Computed values

## ordered AlTe0.25Se0.25S0.5 in R3m, at 1 GPa
r2SCAN+D3(BJ) results
V/N: 24.0 A^3/atom

## Sb4AlNAs4 in I-4, +1% uniaxial strain along [110]
LDA results
V/N: 23.4 A^3/atom

## FrRuCl6 in R-3
r2SCAN results
remark: not the ground state
V/N: 29.6 A^3/atom

## beta1-Cu3Al, -1% biaxial strain in the (111) plane
PBEsol results
V/N: 11.8 A^3/atom

## ordered Mg0.5Hg0.5O in R-3m
HSE06 results
V/N: 13.4 A^3/atom

## TiNbC2 in R3m
LDA results
V/N: 10.5 A^3/atom

## Cs3Bi3Se5S in Cm
PBEsol results
V/N: 32.5 A^3/atom

## In2GaAlSb3P in Cm
r2SCAN results
V/N: 29.6 A^3/atom

## CuAg2C3N3S3 in Cm, +1.2% biaxial strain in the (001) plane
r2SCAN results
V/N: 20.9 A^3/atom

## 4H-Ge in P63/mmc, started as P63/mmc
GFN1-xTB (tight binding) results
V/N: 24.4 A^3/atom
experiment: Ge (Fd-3m): volume 22.64 Å³/atom (298 K, diffraction)

## CdI2-type HfTe2, at 1.5 GPa
rev-vdW-DF2 results
V/N: 29.5 A^3/atom

## KBrF2 in P63/mmc
BLYP results
V/N: 25.9 A^3/atom

## T′-phase La2CuO4, +2% biaxial strain in the (001) plane
vdW-DF3-opt1 results
V/N: 14.5 A^3/atom
experiment: unstrained La2CuO4 (Cmce): volume 13.63 Å³/atom (diffraction)

## VWMoRu in F-43m
PET-OMAD-S (machine-learned potential) results
V/N: 14.4 A^3/atom

## AgSeO3 in P21/m, +3% biaxial strain in the (001) plane
r2SCAN+D4 results
V/N: 12.7 A^3/atom

## NaMgP in R-3m
r2SCAN results
V/N: 21.3 A^3/atom

## ZnSnBi2 in R3m
PBEsol results
V/N: 33.8 A^3/atom

## AgP3O6 in P2/m
MS-B86bl results
V/N: 15.2 A^3/atom

## A15 V3Ge in Pm-3n, -2.4% uniaxial strain along [110]
r2SCAN results
V/N: 13.2 A^3/atom
experiment: unstrained V3Ge (Pm-3n): volume 13.69 Å³/atom (diffraction)

## Mg2ZnO3 in P-6m2
PBEsol results
V/N: 11.1 A^3/atom

## GeSb2S4 in R-3m, -3% biaxial strain in the (0001) plane
rVV10 results
V/N: 23.2 A^3/atom

## Hf3Te2Se in R32
r2SCAN+SOC results
V/N: 22.1 A^3/atom

## Sr3SnS4 in Pmm2, at 6 GPa
BEEF-vdW results
V/N: 25.1 A^3/atom

## wurtzite MgS
LDA results
V/N: 22.3 A^3/atom
experiment: MgS (Fm-3m): volume 17.61 Å³/atom (diffraction)